Within r²SCAN+rVV10, Zr5P2Te4 (space group #166) is found to have a ⟨ε_2^inter⟩ (800–2500 nm) of 30. barium lanthanum manganese oxide (BaLa3Mn4O12) (space group #25) was studied in r²SCAN+U, where its average volume per atom equals 12.0 Å^3/atom. CuHg2AlTe4 (space group Pmn21) was studied in HSE, where its calculated E_g equals 1.01 eV. Within r²SCAN, LaMg11Zn (space group C2/m) is found to have a La 5d electron count per atom (filled states) of 3.2, a centroid of the occupied La 5d PDOS (E_F = 0) of -1.26 eV, a La 4f electron count per atom (filled states) of 0.1, a centroid of the occupied La 4f PDOS (E_F = 0) of -0.91 eV, a Zn 3d electron count per atom (filled states) of 10 and a centroid of the occupied Zn 3d PDOS (E_F = 0) of -7.42 eV. intermetallic Ti3Nb2Zn3 (space group #71) was studied in r²SCAN, where its second-order elastic constant C44 equals 96.2 GPa, its second-order elastic constant C55 equals 64.7 GPa and its second-order elastic constant C66 equals 96.0 GPa. Within r²SCAN, SrAuGa (space group P63/mmc) is found to have a plasma frequency ω_p of 5.52 eV, an rms electron group velocity at E_F of 7.20 ×10⁵ m/s, a product of resistivity and mean free path of 12.5 ×10⁻¹⁶ Ω m², a ħω_p,min of 5.02 eV, a largest principal plasma frequency of 5.75 eV and a product of resistivity and electron mean free path along the most favourable axis of 12.0 ×10⁻¹⁶ Ω m². Within r²SCAN, intermetallic LaYAu (space group #129) is found to have an unscreened Drude plasma energy of 3.60 eV, a lowest of the three principal unscreened plasma energies of 3.24 eV, a lowest plasmon energy ħω_pl of 11.43 eV, a localized surface plasmon resonance quality factor −ε_1/ε_2 at 633 nm of 0.18, an opaque-surface solar absorptance α_sol of 45 % and a fraction of daylight transmitted by a 10-nm-thick film of 27 %. Within r²SCAN, intermetallic MgZr5Co6 (space group #71) is found to have a saturation magnetic polarisation J_s of 0.27 T and a DOS spin polarization at E_F of 60 %. Within r²SCAN, hafnium nickel carbide (HfNiC) (space group #189) is found to have a Hf 5d electron count per atom (filled states) of 3.0, a Ni 3d electron count per atom (filled states) of 8.8, a centroid of the occupied Ni 3d PDOS (E_F = 0) of -2.39 eV, a C 2p electron count per atom (filled states) of 3.5 and a centroid of the occupied C 2p PDOS (E_F = 0) of -4.30 eV. intermetallic Zr2PtIn (space group #123) was studied in r²SCAN, where its total DOS at the Fermi energy calculated with SOC equals 0.70 per eV per atom. Within r²SCAN, Fe6RhPd (space group Cmmm) is found to have an average volume per atom of 12.8 Å^3/atom. KVO(PO4) (space group Pna21) was studied in r²SCAN+U, where its average volume per atom equals 13.3 Å^3/atom. As measured, it has a volume of 13.35 Å³/atom (diffraction). lithium indium plutonium chloride (LiInPu2Cl8) (space group #10) was studied in r²SCAN+rVV10, where its magnitude of the Pu spin magnetic moment with spin-orbit coupling equals 4.52 μB. orthorhombic-I zirconia (space group #61) was studied in r²SCAN, where its modulus of elasticity in shear equals 95.0 GPa, its Young's modulus E equals 247 GPa, its Poisson's ratio (μ) equals 0.30, its density equals 5.77 g/cc, its bulk modulus under hydrostatic loading equals 203 GPa and its elastic anisotropy (universal index) equals 0.47. Experiment gives ZrO2 (Pbca) a bulk modulus of 290 GPa (OI). Experiment gives ZrO2 (monoclinic, P21/c) a shear modulus of 96 GPa (polycrystal, 298 K). Experiment gives ZrO2 (phase not stated) a Young's modulus of 210 GPa (approximate), a Poisson's ratio of 0.31 (ceramic, sintered) and a density of 6.1 g/cm³ (ceramic, approximate value). B31 rhodium silicide was studied in r²SCAN, where its avg. Bader vol. (Rh) equals 16.5 Å³ and its avg. Bader vol. (Si) equals 10.8 Å³. intermetallic MnPd5Cu2 (space group #139) was studied in r²SCAN, where its Mn 3d electron count per atom (filled states) equals 5.4, its centroid of the occupied Mn 3d PDOS (E_F = 0) equals -3.13 eV, its Pd 4d electron count per atom (filled states) equals 9.4, its centroid of the occupied Pd 4d PDOS (E_F = 0) equals -2.74 eV, its Cu 3d electron count per atom (filled states) equals 9.8 and its centroid of the occupied Cu 3d PDOS (E_F = 0) equals -2.28 eV.